Simulation summary

Ta2TiSi6 (No. 21) by DFT-PBEsol → near-Fermi-level density of states (DOS, window half-width ≈ 0.2 eV) 0.243 states/eV per atom
AlSe, sheet by PBEsol+D3(BJ) → reciprocal of the direction-averaged inverse hole effective mass 0.820 m_e
FeRhGe (P-62m), +6.75% shear strain between [11-20] and [1-100] by DFT-PBEsol → net magnetic moment μ 0.94 μB per atom
Pd3Cu3Sn2 (No. 160) by DFT-PBEsol → near-Fermi-level density of states (DOS, window half-width ≈ 0.2 eV) 0.347 states/eV per atom
SrRuO3 (No. 74), P = 5 GPa by DFT-PBEsol → volume 11.6 Å³/atom [measured: SrRuO3 (Pnma) at ambient pressure: volume = 12.08 Å³/atom (diffraction)]
TaVO5 (Cmcm), on the lattice of TaNbO5 by DFT-r2SCAN → ⟨d_NN⟩ 1.884 Å, average nearest-neighbor distance at the 5-coordinate V site 1.865 Å
Cd4S2SeTe (No. 156), [0001]–[1-100] shear strain: +1.2% by DFT-PBEsol → total energy per atom referenced to zero strain 0.137 meV/atom, τ 0.146 GPa
Ag10CoPb3O12 (C2) by PBE+U → volume 15.0 Å³/atom